Calculated properties

Within GGA-PBEsol, H$_{2}$PbO$_{2}$ (Cm, no. 8) is found to have a volume of 11.7 Å^3/atom.
Ge$_{3}$SnSe$_{2}$Te$_{2}$ (Pmmm, no. 47) was studied in GGA-PBEsol, where its volume equals 25.0 Å^3/atom.
CrFeCN (P3m1, no. 156) ((0001) biaxial strain, ε = -1.6%) was studied in MACE-MPA-0 (machine-learned potential) (remark: doubtful), where its volume equals 9.0 Å^3/atom.
Measurements on BiFeO3 (R3c) at ambient pressure find a volume of 12.36 Å³/atom (296 K, diffraction). Within PET-OMat-S (machine-learned potential), alpha-BiFeO$_{3}$ (pressurized to 20 GPa) is found to have a volume of 10.6 Å^3/atom.